First-principles data

Sc3Ni2In3 [P-62m, no. 189] by r²SCAN -> resistivity at 300 K of a square wire 8 nm wide in r2SCAN 22.0 μΩ cm
BaSrAuN [Cmcm] by HSE -> calculated least direct gap 0.13 eV
Nd3Ga5SiO14 [P3] by DD-RSH-CAM (remark: 4f levels left out) -> calculated excess of the least direct gap over the band gap by DD-RSH-CAM 0.00 eV
ordered MgGeAs1.5P0.5 [C2, no. 5] by r²SCAN -> density 3.90 g/cm³, energy above competing phases 12 meV/atom, cohesive energy 3.26 eV/atom
brookite TiO2 [Pbca], (021) surface by r²SCAN -> surface energy 0.9 J/m² [measured: TiO2 (brookite, Pbca): mean surface energy = 1 J/m² (calorimetry)]
niobium phosphide [I4_1md, no. 109] by HSE -> calculated band gap 0.0 eV [measured: band gap = 0 eV (non-centrosymmetric tetragonal, metallic, no gap)]
tantalum oxyphosphate [Pnma, no. 62] by HSE -> calculated band gap 4.6 eV
Ni2HfSb [P6_3/mmc, no. 194] by the bands' velocities (r2SCAN, with PBEsol's spin-orbit correction) -> plasma energy in r2SCAN, with any correction for spin-orbit coupling 3.32 eV
Pt2InSe3 [P-3m1] by r2SCAN+rVV10 -> free path beyond which half of the heat is carried at 300 K by the Boltzmann equation in r2SCAN 26.6 nm, share of the heat-carrying phonons' scattering that is by four-phonon collisions at 300 K by the Boltzmann equation in r2SCAN 6.5 %
Zr3Ni3Sb4 [I-43d, no. 220] by r²SCAN -> energy of formation -0.7 eV per atom
Ag3PbF6 [R-3, no. 148] by r²SCAN -> density 6.31 g/cm³, energy above competing phases 69 meV/atom, cohesive energy 3.22 eV/atom
Bi3(TeO6)(BO3) [P63] by r²SCAN -> net moment 0.0 μB per atom
MgZr2O5 [Cmcm] by r²SCAN -> net moment 0.0 μB per atom
monoclinic gadolinium molybdate, temperature: 300, mass of: Gd, mass: 40.0 by Boltzmann equation in r2SCAN+U, with Gd's mass set to 40 -> mean width of the phonons, as a share of their frequency, at 300 K by the Boltzmann equation in r2SCAN+U, with one element's mass changed 4.86 %, share of the lattice thermal conductivity that is tunnelling between modes at 300 K by the Boltzmann equation in r2SCAN+U, with one element's mass changed 43.91 %, share of the heat-carrying phonons' scattering that is by four-phonon collisions at 300 K by the Boltzmann equation in r2SCAN+U, with one element's mass changed 14.9 %, free path beyond which half of the heat is carried at 300 K by the Boltzmann equation in r2SCAN+U, with one element's mass changed 4.2 nm
Cu2MnTe3 [P21/m] by GGA-PBEsol -> mean spin polarisation of a current that phonons alone scatter 6 %, largest spin polarisation along any direction of a current that phonons alone scatter 79 %, size of the mean spin polarisation of a current that phonons alone scatter 6 %, phonon-limited resistivity at 300 K along the best direction 28.78 μΩ cm
AgTaWO6 [Ima2, no. 46] by r2SCAN+rVV10 -> bulk modulus 118 GPa
Cu2GeO3 [Cmc21] by r²SCAN -> energy of formation -1.0 eV per atom
ordered Ge0.5Si0.5O2 [P3_121, no. 152] by r²SCAN -> bulk modulus 43 GPa
ScSbO3 [R3m, no. 160], (10-11) surface by r²SCAN -> surface energy 0.7 J/m²
titanium tritelluride [P2_1/m, no. 11] by r2SCAN+rVV10 -> shear modulus 17 GPa, Young's modulus 43 GPa
InNbS2 [P-6m2] by r²SCAN -> width of the hyperbolic range of photon energy 0.00 eV, chroma C* 10, lightness L* 70.7, redness a* -4, yellowness b* -10, least plasma energy over polarisations 2.12 eV
orthorhombic BFO by r2SCAN with the gap of HSE06, with independent particles -> film's extinction coefficient k at 365 nm 0.60, film's refractive index n at 365 nm 3.38
Sr6CaHf(BO3)6 [R-3, no. 148] by r2SCANh -> calculated band gap 6.2 eV
YRu2Si2 [I4/mmm, no. 139] by r²SCAN -> shear modulus 88 GPa, Young's modulus 223 GPa
tetragonal barium tungstate by r2SCAN0 -> electronic permittivity 3.08, lowest optical vibration at Γ 64 cm⁻¹, highest vibration at Γ, with the longitudinal shift 979 cm⁻¹
LiMnTiO4 [P4_322, no. 95] by r2SCAN+U -> net moment 0.0 μB per atom
Hf2TaGe2 [P4/mbm, no. 127] by r²SCAN -> volume 18 Å³ per atom
Li7NbO6 [R3, no. 146] by r2SCANh -> static permittivity 13
Ti2CN [Imma, no. 74] by GGA-PBEsol -> density 5.28 g/cm³, states at Fermi level 0.30 per eV per atom
SrPdIn2 [Cmcm, no. 63], (010) surface by r²SCAN -> work function 2.6 eV
sodalite-type Ca4Al6O12S [I-43m, no. 217] by BSE on r2SCAN -> linear dichroism of the O K edge 0.00 Mb, depth of the O K edge's first peak under the conduction band by the Bethe-Salpeter equation 0.4 eV
L12 FePd3, start: r²SCAN by G0W0@r2SCAN -> lifetime of electrons at 2 eV by G0W0 3.0 fs, inelastic mean free path of electrons at 2 eV by G0W0 2.9 nm, lifetime of holes at 2 eV by G0W0 4.0 fs, inelastic mean free path of holes at 2 eV by G0W0 1.1 nm, inelastic mean free path of electrons at 5 eV by G0W0 1.7 nm, ratio of majority to minority electrons' paths at 2 eV by G0W0 7.6